DFT results

Calculations on tetragonal Sr<sub>3</sub>BN<sub>3</sub> (P4/mmm) with r2SCAN yield a formation energy of -1.11 eV/atom. With r2SCAN, we obtain for LiCaC2N (P1) a density of 2.26 g/cm³ and a cohesive energy of 5.21 eV/atom. Calculations on Ag2HoSi2 (I4/mmm, No. 139) with r2SCAN (remark: 4f moments left out) yield a magnetic moment of 0.00 μB/atom. Calculations on polarite (Pd<sub>2</sub>PbBi) with r2SCAN yield a density of 12.34 g/cm³, an energy above competing phases of 16 meV/atom, a cohesive energy of 3.60 eV/atom and a states at Fermi level of 0.36 per eV per atom. With r2SCAN, we obtain for tetragonal BeO (beryllia) (P4<sub>2</sub>/mnm) a volume of 7.1 Å³/atom. When BeO (P42/mnm) is measured, the volume is 6.97 Å³/atom (diffraction). Calculations on monoclinic Pa<sub>4</sub>U (C2/m) with r2SCAN yield a largest atomic moment of 1.58 μB, a magnetisation of 0.00 T, a size of the spin polarisation at Fermi level of 0.0 % and a lead of parallel spins over the best other order of -17 meV per magnetic atom. With PBE, we obtain for orthorhombic SmTmO<sub>2</sub>Cl<sub>2</sub> (Pmma) a density of 6.70 g/cm³ and an energy above competing phases of 39 meV/atom. With r2SCAN, we obtain for CdPd3S4 (Pm-3n) a formation energy of -0.43 eV/atom. Calculations on tetragonal PbYO<sub>2</sub>Br (I4mm) with HSE06 yield a calculated band gap of 4.04 eV. With r2SCAN+U, we obtain for orthorhombic FeF<sub>3</sub> (iron trifluoride) (C222<sub>1</sub>) a largest altermagnetic splitting of 0.13 eV, a mean altermagnetic splitting of 0.024 eV and a lead of the best altermagnetic order over the best other of 1.0 meV per magnetic atom. With HSE06, we obtain for monoclinic LiAuGeO<sub>4</sub> (C2/c) a calculated least direct gap of 2.91 eV. With r2SCAN, we obtain for tetragonal K<sub>3</sub>Mn<sub>4</sub>Co<sub>4</sub>As<sub>7</sub> (P4/mmm) a formation energy of -0.43 eV/atom. Calculations on tetragonal Cs<sub>2</sub>TaBr<sub>6</sub> (I4/mmm) with r2SCAN+rVV10 yield a magnetic moment of 0.00 μB/atom. Calculations on triclinic Tc<sub>2</sub>As<sub>3</sub> (P-1) with r2SCAN yield a formation energy of -0.32 eV/atom. With r2SCAN, we obtain for Ti5BiSb4 (P-3m1) a volume of 22.4 Å³/atom. Calculations on orthorhombic BaRh<sub>3</sub>O<sub>6</sub> (Cmcm) with r2SCAN+rVV10 yield a volume of 14.6 Å³/atom. With r2SCAN+D3, we obtain for rhombohedral CaGd<sub>2</sub>Te<sub>2</sub>S<sub>2</sub> (R-3m) a density of 5.67 g/cm³ and an energy above competing phases of -1 meV/atom. With r2SCAN+rVV10, we obtain for tetragonal TiTaTc (I4mm) a density of 11.38 g/cm³, a cohesive energy of 7.05 eV/atom and a states at Fermi level of 0.756 per eV per atom. Calculations on tetragonal CuInTe<sub>2</sub> (copper indium telluride) (I-42d) with HSE06 yield a volume of 30.6 Å³/atom. As measured, it has a volume of 29.33 Å³/atom (diffraction). Calculations on orthorhombic Ba<sub>2</sub>SbCl (Pnma) (gap: HSE06, wavelength: 589, thickness: 500) with r2SCAN+rVV10 with independent particles and HSE06's gap yield an electronic permittivity by independent particles of 6.63. Calculations on trigonal KNiIO<sub>6</sub> (potassium nickel(IV) periodate) (P312) with PBE yield a formation energy of -0.73 eV/atom. With HSE06, we obtain for rhombohedral LaInTe<sub>2</sub> (R-3m) a calculated band gap of 0.81 eV. Calculations on orthorhombic Na<sub>2</sub>GdO<sub>2</sub>(O<sub>2</sub>) (Pmmm) with r2SCAN yield a density of 4.39 g/cm³, an energy above competing phases of 192 meV/atom, a cohesive energy of 4.37 eV/atom and a states at Fermi level of 0.08 per eV per atom. With r2SCAN, we obtain for orthorhombic Ho<sub>4</sub>OsCu<sub>3</sub> (Pmn2<sub>1</sub>) a density of 10.38 g/cm³, an energy above competing phases of 2 meV/atom and a states at Fermi level of 0.54 per eV per atom. Calculations on monoclinic Na<sub>5</sub>InS<sub>4</sub> (C2) with r2SCAN yield a volume of 24.9 Å³/atom. With r2SCAN+rVV10, we obtain for LiAg2VO4 (Pmn21) a volume of 12.9 Å³/atom. Calculations on orthorhombic RbLaF<sub>4</sub> (Pnma) with HSE06 yield a formation energy of -3.86 eV/atom. With r2SCAN, we obtain for Li3CaF5 (Immm) a magnetic moment of 0.00 μB/atom. Calculations on monoclinic AgCu<sub>3</sub>Cl<sub>4</sub> (C2/m) with r2SCAN yield a volume of 22.2 Å³/atom. With r2SCAN+rVV10, we obtain for IrVO4 (Cc) a formation energy of -1.82 eV/atom. Calculations on monoclinic FeGe<sub>2</sub>TaO<sub>8</sub> (Pm) with r2SCAN+U yield a magnetic moment of 0.00 μB/atom. Calculations on orthorhombic Rb<sub>3</sub>Ni<sub>2</sub>O<sub>4</sub> (Cmcm) with r2SCAN yield a largest atomic moment of 0.35 μB, a magnetisation of 0.07 T, a size of the spin polarisation at Fermi level of 100 % and a lead of parallel spins over the best other order of 0.0 meV per magnetic atom.